When GaAs (F-43m) is measured, the volume is 22.59 Å³/atom (diffraction). With DFT (LDA), we obtain for wurtzite GaAs a volume of 22 Å³/atom.

With PET-OMAD-S (machine-learned potential), we obtain for ordered Cd<sub>0.8</sub>Zn<sub>0.2</sub>Se in Cm, no. 8 a volume of 27 Å³/atom.

When bulk MgTe (β, wurtzite, P63mc) is measured, the band gap is 3.49 eV (direct). Calculations on the (11-20) surface plane of wurtzite MgTe in P6<sub>3</sub>mc, no. 186 (d<sub>slab</sub> = 11.5 Å) with DFT (PBE) yield a theoretical smallest direct gap of 2.602 eV.

Experimentally, CdS (P63mc) has an electron affinity of 4.5 eV. Calculations on the (1 1 0) surface plane of zinc-blende CdS in F-43m, no. 216 (d<sub>slab</sub> = 8.2 Å) with PBE+D3 yield an electron affinity of 4.1 eV.

With RPBE, we obtain for the (11-20) surface plane of Ga<sub>2</sub>AlP<sub>2</sub>As in P3m1, no. 156 (d<sub>slab</sub> = 7.8 Å) an ionization potential of 5.2 eV.

Calculations on a neutral Bi vacancy in Au2Bi in Fd-3m (24-atom cell) with DFT (PBE) yield a density of states within about 0.4 eV of the Fermi level of 0.333 states/eV per atom.

Calculations on a F-for-H substitution in MoH in P4<sub>2</sub>/mmc, no. 131 (doped with 6.25% fluorine) with DFT (PBE) yield a density of states within about 0.4 eV of the Fermi level of 0.585 states/eV per atom.

With optB88-vdW, we obtain for a sheet of InSb3SeTe5 in Pm (2 layers) (remark: doubtful) an electron affinity of 4.9 eV.

With DFT (PBE), we obtain for 2H-CuInO2 in P63/mmc a lattice constant a of 3.344 Å and a lattice constant c of 11.65 Å.

As measured, MgO (Fm-3m) has an electron affinity of 1 eV. Calculations on the (0 0 1) surface plane of MgO in Fm-3m, no. 225 (d<sub>slab</sub> = 4.3 Å) with DFT (PBE) yield an electron affinity of 2.0 eV.

With DFT (PBE), we obtain for ordered Sn<sub>0.25</sub>Si<sub>0.25</sub>Ge<sub>0.5</sub> in R3m, no. 160 a formation energy of 0.1 eV/atom.

With DFT (r2SCAN), we obtain for the (11-20) surface plane of CaCuP in P6<sub>3</sub>/mmc, no. 194 (d<sub>slab</sub> = 4.0 Å) an electron affinity of 2.7 eV.

With MACE-MPA-0 (machine-learned potential), we obtain for ordered Zr<sub>0.5</sub>Ti<sub>0.5</sub>VCo<sub>2</sub>Si<sub>2</sub> in Pm, no. 6 a transverse speed of sound in a polycrystal of 3.703 km/s and an elastic Debye temperature of 522.9 K.

Calculations on a neutral missing O atom (site 1 of 4) in ordered Cd<sub>0.25</sub>Zn<sub>0.75</sub>O in P3m1, no. 156 (32-atom cell, chemical potentials of the pure elements) with DFT (PBEsol) yield a formation energy of 3.4 eV.

With SevenNet-0+D3(BJ) (machine-learned potential), we obtain for GaAlO3 in R-3 a volume of 9 Å³/atom.

With DFT (PBE), we obtain for Na<sub>4</sub>MgTe<sub>2</sub>Cl<sub>2</sub> in I4/mmm, no. 139 a lattice constant a of 5.886 Å, a lattice constant c of 13.66 Å, a density of 3.105 g/cm³, a mean distance to the nearest neighbour of 2.793 Å and a mean distance from Cl to its 6 nearest neighbours of 2.908 Å.

With DFT (PBEsol), we obtain for a neutral missing Cd atom in CdTe in P3m1, no. 156 (cell size N<sub>atoms</sub> = 36) a mean outward shift of the defect site's first shell of neighbours of -0.276 Å and a largest shift of a host atom of 0.312 Å.

With DFT (PBEsol), we obtain for Ni2InSb in Pmn21 a lattice constant a of 3.843 Å, a lattice constant b of 6.098 Å, a lattice constant c of 5.478 Å, a density of 9.159 g/cm³, a mean distance to the nearest neighbour of 2.560 Å and a shortest distance between two atoms of 2.511 Å.

Calculations on the (0 0 1) surface plane of Ti<sub>3</sub>CN<sub>2</sub> in Immm, no. 71 (d<sub>slab</sub> = 13.6 Å) with WC yield a work function of 2.7 eV.

With DFT (PBE), we obtain for InGa<sub>2</sub>PAs<sub>2</sub> in Imm2, no. 44 a theoretical smallest direct gap of 0.323 eV.

With hybrid DFT (HSE06), we obtain for a thin film exposing the (10-10) face of AlAs (approximately 14 Å thick, with Sb on the outermost As sites) an electron affinity of 3.5 eV.

Calculations on CaFI in P63/mmc with DFT (PBE) yield a formation energy of -2.7 eV/atom.

Calculations on LaGe<sub>2</sub>NbO<sub>8</sub> in I-4m2, no. 119 with SevenNet-0 (machine-learned potential) yield a volume of 13 Å³/atom.

With DFT (PBE), we obtain for TaWMo in P3m1, no. 156 a volume of 17 Å³/atom.

With DFT (LDA), we obtain for ordered In<sub>0.25</sub>Al<sub>0.75</sub>As<sub>0.25</sub>P<sub>0.25</sub>Sb<sub>0.5</sub> in Pmm2, no. 25 a formation energy of -0.2 eV/atom.

With DFT (PBEsol), we obtain for the (0 1 0) surface plane of BiSb<sub>3</sub>SeTe<sub>5</sub> in Cm, no. 8 (d<sub>slab</sub> = 8.5 Å) an electron affinity of 4.1 eV.

Calculations on InSn in C2/m, no. 12 with DFT (PBE) yield a formation energy of 0.0 eV/atom.

Calculations on a Ti-for-Sc substitution in ScTaB<sub>4</sub> in Pmmm, no. 47 (sublattice concentration 1/4) with SevenNet-l3i5 (machine-learned potential) yield a substitution energy of -0.2 eV.

With DFT (r2SCAN), we obtain for ordered Zn<sub>0.75</sub>Cd<sub>0.25</sub>Se in P-43m, no. 215 a formation energy of -0.8 eV/atom.

With DFT (PBE), we obtain for the (001) surface of NiO in Fm-3m (6.3 Å film) (remark: not the ground state) a magnetic moment of 0.8 μB/atom.

In experiments on FePd3 (Pm-3m), the saturation moment per atom is 1.09 μB (experimental moment per formula unit). Calculations on L12 FePd<sub>3</sub> with DFT (PBE) yield a magnetic moment of 1.1 μB/atom.

With DFT (LDA), we obtain for GeSc<sub>2</sub>TeS<sub>3</sub> in Imm2, no. 44 (remark: doubtful: the cell and its end members may not have kept one structure) an energy of mixing from GeSc2Te4 and GeSc2S4 in the I-4m2 structure of 95.59 meV/atom.